DFT results

Hf2Ru6C (Fm-3m)
functional: vdW-DF-cx
density of states within about 0.4 eV of the Fermi level: 1.040 states/eV per atom

Ca2CoNi3As4 (C222), substitutional Pd impurity at the Ni site (Pd_Ni) (4-fold site), 1 in 9
functional: r2SCAN
substitution energy: -0.34 eV

Sr2MgAg4Ga3 (P-4m2), neutral Ga self-interstitial (Ga_i), 30-atom cell
functional: PBEsol
density of states within about 0.4 eV of the Fermi level: 0.472 states/eV per atom

La2Y2SnGeO (Cmcm)
functional: r2SCAN
formation energy: -1.59 eV per atom

Mo9NiSi6 (C2), neutral Si vacancy (next to 8 Mo and 2 Si), 32-atom cell, from the pure elements
functional: r2SCAN
formation energy: 2.27 eV

MnIr5(010) surface (Cmmm), 5.7 Å film
functional: PBEsol
net magnetic moment: 0.30 μB per atom

ZrHf2Ta2Co (I-4m2)
functional: SevenNet-0 (machine-learned potential)
remark: doubtful: it relaxed to a cell whose proportions differ from the given one's by over 8%
shear modulus (Hill average): 7.65 GPa
Young's modulus (Hill average): 22.54 GPa
highest zone-centre vibration of the computed cell: 140.2 cm⁻¹
Poisson's ratio (Hill average): 0.473

CoAg2Al2 (R3m), substitutional Pt impurity at the Co site (Pt_Co), 1 in 7
functional: PBEsol
substitution energy: -1.44 eV

Si3Ge2Sn (Cm)
functional: r2SCAN
lattice constant a: 17.57 Å
lattice constant b: 4.023 Å
lattice constant c: 8.059 Å

CrRh4Ga3 (R-3m), neutral Rh vacancy (V_Rh) (14-fold site), 32-atom cell, from the pure elements
functional: PBEsol
formation energy: 1.65 eV

Mn2Fe3 (C2/m)
functional: PBEsol
net magnetic moment: 1.59 μB per atom

InGa2Al4P7 (Imm2), neutral Ga vacancy (V_Ga) (site 1 of 2), 28-atom cell, from the pure elements
functional: PBEsol+D3(BJ)
remark: doubtful: it includes the strain energy of another functional's geometry
formation energy: 3.20 eV

InNiO3 (R3c)
functional: r2SCAN
calculated gap between filled and empty levels: 0.000 eV

Ca2Zn4Ga3Si (P-4m2), substitutional Ag impurity at the Zn site (Ag_Zn) (site 3 of 3), 1 in 12
functional: r2SCAN+SOC
remark: doubtful
density of states within about 0.4 eV of the Fermi level: 0.288 states/eV per atom

Sb2OSSe (C2/m), sheet, 1 layer
functional: LDA
ionization potential: 5.28 eV

SrInBF6 (P1), free-standing 2D crystal, 1 layer
functional: rVV10
formation energy: -2.99 eV per atom

Ni2GaS3(010) surface (Cc), 16.2 Å film
functional: r2SCAN
surface energy: 0.64 J/m²

K2CuCoH6 (P-3m1)
functional: PBEsol
volume: 12.4 Å³ per atom

LaPdAlGaGe (C2)
functional: PBEsol
remark: doubtful: it relaxed to a cell whose proportions differ from the given one's by over 8%
density of states within about 0.4 eV of the Fermi level: 0.273 states/eV per atom
energy of mixing from LaPdGa2Ge and LaPdAl2Ge in the Imm2 structure: 18.06 meV/atom

TaAuAl(100) surface (P4/nmm), 8.5 Å film
functional: LDA
remark: doubtful: it includes the strain energy of another functional's geometry
surface energy: 2.10 J/m²

Mg4NbRh5 (P4/mmm)
functional: rev-vdW-DF2
remark: doubtful: it includes the strain energy of another functional's geometry
formation energy: -0.47 eV per atom

InGaB2As4 (P1), neutral Ga-on-In antisite defect (Ga_In), 32-atom cell, from the pure elements
functional: optB88-vdW
remark: doubtful: it includes the strain energy of another functional's geometry
formation energy: -0.78 eV

tetragonal KN3
functional: PET-OMat-S (machine-learned potential)
volume: 17.4 Å³ per atom
measured: volume = 16.62 Å³/atom (diffraction)

MgLaRu(10-10) surface (P-62m), 18.8 Å film
functional: r2SCAN
density of states within about 0.2 eV of the Fermi level: 0.442 states/eV per atom

AgCd2GaSe4 (Cm), neutral Se vacancy (V_Se) (next to 1 Ag and 3 Cd), 32-atom cell, from the pure elements
functional: HSE06
remark: doubtful: it includes the strain energy of another functional's geometry
formation energy: 2.13 eV

Mg2SeI2 (P-3m1)
functional: SevenNet-l3i5+D3(BJ) (machine-learned potential)
elastic constant C44: 3.24 GPa
Poisson's ratio (Hill average): 0.299

CaZrO3 (Cmcm)
functional: HSE06
volume: 12.6 Å³ per atom
measured: CaZrO3 (Pm-3m): volume = 12.99 Å³/atom (diffraction)

TaNb9(101) surface (P4/mmm), 6.4 Å film
functional: MACE-MPA-0 (machine-learned potential)
surface energy: 2.21 J/m²

ZrTiO4 (Cm)
functional: HSE06
energy of mixing from TiO2 and ZrO2 in the C2/m structure: 31.71 meV/atom

Zr3Nb2CN4 (Cm), neutral C-on-N antisite (site 1 of 4), 30-atom cell, from the pure elements
functional: SevenNet-l3i5 (machine-learned potential)
formation energy: 0.87 eV

Pt4Ag(10-11) surface (R-3m), 7.2 Å film
functional: vdW-DF-C09
remark: doubtful: it includes the strain energy of another functional's geometry
surface energy: 2.36 J/m²

Hf3Zr2Nb2N7 (R3m), substitutional Sn impurity at the Hf site (Sn_Hf) (site 2 of 3), 11.1% Sn
functional: PBEsol
remark: doubtful: the cells may differ in a second way, such as a distortion that only some of them made, so their differences needn't come from the stated change
density of states within about 0.4 eV of the Fermi level: 0.330 states/eV per atom